Calculated properties

## CuRuO4 (copper ruthenium oxide) (No. 65)
HSE06 results
formation enthalpy: -0.60 eV atom⁻¹

## hexagonal vanadium disilicide
r2SCAN results
remark: the magnetic order is undecided
maximum local magnetic moment: 0.18 μ_B
saturation magnetisation μ_0M_s: 0.06 T
abs((N_↑ − N_↓)/(N_↑ + N_↓)) at E_F: 16 %
E(lowest non-FM order) − E(FM): 1 meV per magnetic atom

## thortveitite-type scandium pyrosilicate, spin polarisation off
r2SCAN results
formation enthalpy: -3.44 eV atom⁻¹

## TaV5C4 (tantalum vanadium carbide) (No. 12)
r2SCAN results
formation enthalpy: -0.53 eV atom⁻¹

## Y3MgN (yttrium magnesium nitride) (No. 74)
r2SCAN results
cell volume per atom: 23.2 Å³/atom

## intermetallic Ti2Ta3W (No. 2), (-121) face
r2SCAN results
workfunction: 4.75 eV

## Zr3P (zirconium phosphide) (No. 63)
r2SCAN results
bulk modulus: 124 GPa

## orthorhombic beryllium silicon nitride
r2SCAN results
formation enthalpy: -1.40 eV atom⁻¹

## C2N2 (oxalonitrile) (No. 61)
diffusion Monte Carlo on cohesion (with LDA's fixed nodes, against r2SCAN) results
DMC correction to the cohesive energy: 0.03 eV atom⁻¹

## C4N4S3 (No. 60), (100) face
r2SCAN+rVV10 results
E_surf: 0.14 J/m²

## CdSb2Si (No. 122)
HSE06+D3 results
cell volume per atom: 28.8 Å³/atom

## intermetallic ZrNi2Al5 (No. 139), (101) face, spin polarisation off
r2SCAN results
E_surf: 1.82 J/m²

## LaNb2Os2 (I4/mmm)
PBEsol results
G: 38.9 GPa
Young modulus: 109 GPa

## perovskite yttrium orthoscandate
HSE06 results
theoretical minimum direct energy gap: 6.33 eV

## BaCo5P3 (barium cobalt phosphide) (No. 63), (113) face
r2SCAN results
E_surf: 1.33 J/m²

## As3CsGe3 (No. 62)
r2SCAN+rVV10 results
G: 20 GPa
Young modulus: 47 GPa

## AgCdGaTe3 (silver cadmium gallium telluride) (No. 122)
r2SCAN+rVV10 results
net spin moment: 0.00 μB per atom

## Na2Mg3F8 (sodium magnesium fluoride) (No. 166)
r2SCAN results
bulk modulus: 56 GPa

## BO3RbSr (No. 198)
r2SCAN results
net spin moment: 0.00 μB per atom

## Ti2ZnGa3 (Cmmm)
linear response in r2SCAN results
λ_ep (r2SCAN): 0.25

## zinc-blende Ge0.5Si0.5, (210) face
r2SCAN results
E_surf: 1.41 J/m²

## Ca3Mo2O7 (calcium molybdenum oxide) (No. 9)
r2SCAN+DMFT at 600 K, paramagnetic results
largest unscreened (instantaneous) local moment along one axis within DMFT: 2.16 μ_B
largest PM-state long-lived site magnetic moment along one axis calculated with DMFT: 1.62 μ_B
E_g (DMFT, paramagnetic): 0.0 eV

## BeCdSn2P4 (beryllium cadmium tin phosphide) (No. 82), light: 520, lifetime: 1, gap: G0W0, bands: semilocal
AMSET (on r2SCAN's bands) results
electron drift mobility in the PV cell: 618.4 cm² V⁻¹ s⁻¹
hole mobility (μ_h) of the cell's absorber: 296.2 cm² V⁻¹ s⁻¹

## Co2Te3O8 (C2/c), transition: Néel
HSE06 fit to orders, Monte Carlo results
Néel temperature from HSE06 energy mapping: 30 K

## Co2C (dicobalt carbide) (No. 58)
r2SCAN results
cell volume per atom: 9.0 Å³/atom
experiment: volume 9.38 Å³/atom (diffraction)

## NaBaNb2O6 (sodium barium niobium oxide) (No. 123)
r2SCAN results
cell volume per atom: 13.1 Å³/atom

## orthorhombic perovskite scandium orthoaluminate
HSE06 results
theoretical minimum direct energy gap: 6.74 eV

## Ag3NiF6 (silver nickel fluoride) (No. 14), (11-3) face
r2SCAN results
workfunction: 6.47 eV

## Mg2FeH6 (dimagnesium iron hexahydride) (No. 225)
the RPA on a reaction (on r2SCAN's orbitals) results
RPA H2 release energy: 0.85 eV per molecule

## Li2MgH4 (lithium magnesium hydride) (No. 55)
HSE06 results
theoretical electronic band gap: 4.57 eV

## NaSi (sodium monosilicide) (No. 15)
r2SCAN+rVV10 results
formation enthalpy: -0.06 eV atom⁻¹

## CaO (burnt lime)
diffusion Monte Carlo on cohesion (with LDA's fixed nodes) results
diffusion Monte Carlo cohesive energy: 5.49 eV atom⁻¹
experiment: cohesive energy 253.9 kcal/mol (experimental atomization energy per formula unit)